Simulation summary

Ge<sub>3</sub>C (space group P6<sub>3</sub>mc)
functional: PET-OMat-S (machine-learned potential)
bulk modulus B<sub>0</sub>: 82 GPa

CuAu-ordered GaP<sub>0.5</sub>As<sub>0.5</sub> (space group P-4m2)
functional: PBEsol
bulk modulus B<sub>0</sub>: 79 GPa

ordered ZrS<sub>1.25</sub>Se<sub>0.75</sub> (space group Cm)
functional: MACE-MPA-0 (machine-learned potential)
bulk modulus B<sub>0</sub>: 29 GPa

Co<sub>4</sub>GaGe<sub>3</sub> (space group Pmc2<sub>1</sub>)
functional: PET-OMat-S (machine-learned potential)
bulk modulus B<sub>0</sub>: 142 GPa

ordered Si<sub>0.5</sub>Sn<sub>0.5</sub> (space group Pm-3m)
functional: PET-MAD-S 1.6 (machine-learned potential)
bulk modulus B<sub>0</sub>: 60 GPa

CdCu3O4 (space group Cm)
functional: PET-OMat-S (machine-learned potential)
bulk modulus B<sub>0</sub>: 111 GPa

CdFeC2O6 (space group R-3)
functional: PET-OMat-S (machine-learned potential)
bulk modulus B<sub>0</sub>: 95 GPa

TaTiSiGe (space group Pm)
functional: SevenNet-0 (machine-learned potential)
bulk modulus B<sub>0</sub>: 146 GPa

Hf<sub>2</sub>Y (space group R-3m)
functional: PET-MAD-S 1.6 (machine-learned potential)
bulk modulus B<sub>0</sub>: 61 GPa

CoPdGeSi (space group P2<sub>1</sub>)
functional: PET-OMat-S (machine-learned potential)
bulk modulus B<sub>0</sub>: 128 GPa

silver indium diselenide (space group P3m1)
functional: PBEsol
bulk modulus B<sub>0</sub>: 51 GPa
experiment: AgInSe2 (chalcopyrite, I-42d): bulk modulus 42 GPa

Pb4Se3S (space group Pm-3m)
functional: MACE-MPA-0 (machine-learned potential)
bulk modulus B<sub>0</sub>: 45 GPa

ordered Mg<sub>0.75</sub>Zn<sub>0.25</sub>O (space group Pm-3m)
functional: PBEsol
bulk modulus B<sub>0</sub>: 168 GPa

Ru2CoSn (space group Fm-3m)
functional: PBEsol
bulk modulus B<sub>0</sub>: 218 GPa

Zr<sub>8</sub>CN<sub>7</sub> (space group C2/m)
functional: PBE
bulk modulus B<sub>0</sub>: 246 GPa

AlNbC2 (space group R-3m)
functional: PBE
bulk modulus B<sub>0</sub>: 240 GPa

trigonal barium disilicide
functional: PBEsol
bulk modulus B<sub>0</sub>: 57 GPa
experiment: BaSi2 (Pnma): bulk modulus 27.9 GPa

Al3P2As (space group P3m1)
functional: PET-OMAD-S (machine-learned potential)
bulk modulus B<sub>0</sub>: 78 GPa

ZrLi (space group Pm-3m)
functional: MACE-MPA-0 (machine-learned potential)
bulk modulus B<sub>0</sub>: 49 GPa

niobium metal (space group Im-3m)
functional: vdW-DF-cx
bulk modulus B<sub>0</sub>: 186 GPa
experiment: bulk modulus 170.3 GPa (bcc)

Ni (space group Fm-3m)
functional: PBEsol
bulk modulus B<sub>0</sub>: 227 GPa
experiment: bulk modulus 190 GPa (polycrystal, 300 K)

B2 cobalt aluminide, in the unit cell of CoFe
functional: PBEsol
remark: doubtful
bulk modulus B<sub>0</sub>: 216 GPa
experiment: unstrained CoAl (Pm-3m): bulk modulus 162 GPa

MgZn4O5 (space group R3m)
functional: MACE-MPA-0 (machine-learned potential)
bulk modulus B<sub>0</sub>: 127 GPa

rock-salt ZrN (space group Fm-3m)
functional: RPBE
bulk modulus B<sub>0</sub>: 239 GPa
experiment: bulk modulus 216 GPa (single crystal, from measured single-crystal elastic constants)